Computed values

At the DFT-LDA level, rhombohedral K₅F₃Cl₂ (R3̄m) (under an applied pressure of 3 GPa) shows a theoretical smallest valence-to-conduction band gap at the same k-point of 4.879 eV.
According to rSCAN, hexagonal B₂NP (P6̄m2) has a theoretical smallest valence-to-conduction band gap at the same k-point of 0.661 eV.
At the HSE06 hybrid DFT level, ZrHfO4 (Cmmm) shows a theoretical smallest valence-to-conduction band gap at the same k-point of 5.330 eV.
At the HSEsol level, trigonal PbSiP₂ (P3m1) shows a theoretical smallest valence-to-conduction band gap at the same k-point of 1.592 eV.
At the HSE06@PBE level, cubic silver niobium oxide (with the lattice vectors of NaNbO₃) shows a theoretical smallest valence-to-conduction band gap at the same k-point of 3.652 eV. Experiment gives unstrained AgNbO3 (Pbcm) a band gap of 2.8 eV (polycrystal, UV-vis absorption).
At the PBE0@PBE level, cubic HfO2 (Fm-3m) shows a theoretical smallest valence-to-conduction band gap at the same k-point of 6.374 eV. Experiment gives HfO2 (phase not stated) a smallest direct gap of 5.9 eV.
At the PW91 level, trigonal ordered Cs₀.₅Li₁.₅S (P3̄m1) (biaxially strained by -1% in the (0001) plane) shows a theoretical smallest valence-to-conduction band gap at the same k-point of 2.873 eV.
According to HSE06 hybrid DFT, an atomically thin sheet of BiSbS₃ has a theoretical smallest valence-to-conduction band gap at the same k-point of 1.792 eV.
At the PBE0 level, brookite titania (biaxially strained by -0.8% in the (010) plane) shows a theoretical smallest valence-to-conduction band gap at the same k-point of 4.614 eV. Experimentally, unstrained TiO2 (brookite, Pbca) has a band gap of 3.1 eV.
At the DFT (PBEsol) level, thortveitite-type indium germanate (uniaxial [010] strain of -1%) shows a theoretical smallest valence-to-conduction band gap at the same k-point of 2.009 eV. Experiment gives unstrained In2Ge2O7 (C2/m) a band gap of 4.43 eV.
According to rSCAN, cubic ordered Al₀.₇₅Ga₀.₂₅P (P4̄3m) has a theoretical smallest valence-to-conduction band gap at the same k-point of 1.940 eV.
According to RPBE, an atomically thin sheet of ordered SnS₀.₅Se₁.₅ has a theoretical smallest valence-to-conduction band gap at the same k-point of 0.941 eV.
According to HSE06@PBE, tetragonal Ga₄Al₂P₃Sb₃ (P4̄m2) (uniaxial [110] strain of -1.2%) has a theoretical smallest valence-to-conduction band gap at the same k-point of 0.844 eV.
At the DFT-LDA level, rhombohedral gallium(III) phosphide (R3̄m) (-2.4% biaxial strain parallel to (101̄0), zero out-of-plane strain) shows a theoretical smallest valence-to-conduction band gap at the same k-point of 1.017 eV. As measured, unstrained GaP (zincblende, F-43m) has a smallest direct gap of 2.78 eV (300 K).
At the DFT (PBE) level, R-phase BFO (biaxially strained by +2.4% in the (0001) plane) shows a theoretical smallest valence-to-conduction band gap at the same k-point of 0.959 eV.
According to r²SCAN0, SnSiGe2 (Pmm2) (remark: doubtful: the step to a band edge, which was taken from another method's bands, may not hold here) has a theoretical smallest valence-to-conduction band gap at the same k-point of 1.407 eV.
At the HSE06@PBE level, LuPO4 (P6222) shows a theoretical smallest valence-to-conduction band gap at the same k-point of 7.194 eV. In the lab, LuPO4 (I41/amd) shows a band gap of 8.27 eV (approximate value).
At the r²SCANh level, tetragonal lanthanum copper oxyselenide (P4/nmm) shows a theoretical smallest valence-to-conduction band gap at the same k-point of 2.673 eV. Measurements on it find a band gap of 2.8 eV (ZrCuSiAs type).
According to r²SCAN+D4, aluminum nitride (biaxially strained by +2% in the (0001) plane) has a theoretical smallest valence-to-conduction band gap at the same k-point of 4.521 eV. In the lab, unstrained AlN (wurtzite, P63mc) shows a band gap of 6.2 eV (298 K).
According to GW (G0W0 from PBE), RbMgF3 (Pm-3m) (on the lattice of CsMgF3) has a theoretical smallest valence-to-conduction band gap at the same k-point of 10.73 eV.
According to HSE06 hybrid DFT, LiSb2NbO6 (P4mm) has a theoretical smallest valence-to-conduction band gap at the same k-point of 2.063 eV.
At the GLLB-SC level, Cs4Au6S5 (P31m) shows a theoretical smallest valence-to-conduction band gap at the same k-point of 4.623 eV.
At the HSE06@PBE level, monoclinic In₄GaAlP₆ (Pm) (uniaxial [100] strain of +1.5%) shows a theoretical smallest valence-to-conduction band gap at the same k-point of 1.450 eV.
At the HSE06@PBE level, tetragonal PbSi₄C₅ (I4̄) shows a theoretical smallest valence-to-conduction band gap at the same k-point of 3.331 eV.
At the DFT (PBEsol) level, KI (Pm-3m) (+0.8% biaxial strain in the (110) plane) shows a theoretical smallest valence-to-conduction band gap at the same k-point of 3.616 eV. When unstrained KI (rocksalt, Fm-3m) is measured, the band gap is 6.0 eV.
At the PBE0@PBE level, monoclinic Ge₂BiSb₃Te₈ (Pm) (biaxially strained by +2% in the (001) plane) (remark: doubtful: the step to a band edge, which was taken from another method's bands, may not hold here) shows a theoretical smallest valence-to-conduction band gap at the same k-point of 0.934 eV.
At the DFT (PBEsol) level, orthorhombic ScAl₂N₃ (Immm) (with the lattice vectors of GaAl₂N₃) shows a theoretical smallest valence-to-conduction band gap at the same k-point of 2.127 eV.
According to HSE06@PBE, monoclinic BiP₄TaO₁₀ (Pc) has a theoretical smallest valence-to-conduction band gap at the same k-point of 2.588 eV.
According to revPBE, GaAlSe3 (C2/m) (at 1 GPa) has a theoretical smallest valence-to-conduction band gap at the same k-point of 0.320 eV.
According to PBEsol0, tetragonal ordered GaP₀.₄As₀.₄Sb₀.₂ (I4̄m2) has a theoretical smallest valence-to-conduction band gap at the same k-point of 1.934 eV.
According to HSE06@PBE, monoclinic GaAlO₃ has a theoretical smallest valence-to-conduction band gap at the same k-point of 4.843 eV. Experimentally, GaAlO3 (alloy, R-3c) has a band gap of 6.45 eV (film, XPS energy-loss onset).
At the r²SCAN+rVV10 level, trigonal hafnium diselenide (P3̄m1) (with the lattice vectors of HfS₂) shows a theoretical smallest valence-to-conduction band gap at the same k-point of 1.446 eV. In the lab, unstrained HfSe2 (1T, P-3m1) shows a smallest direct gap of 2.02 eV (reflectivity).